TiSiO4 (Pmma) was studied in r2SCAN meta-GGA, where its volume equals 20.4 Å³ per atom.

tetragonal TaO2F (#123) was studied in SevenNet-0 (machine-learned potential), where its volume equals 15.5 Å³ per atom.

Within DFT (PBEsol), ThO2 (Fm-3m) is found to have a volume of 14.3 Å³ per atom. Experimentally, ThO2 (Fm-3m) has a volume of 14.57 Å³/atom (diffraction).

monoclinic Lu2GaAlS5O (#8) was studied in DFT (PBEsol), where its volume equals 19.4 Å³ per atom.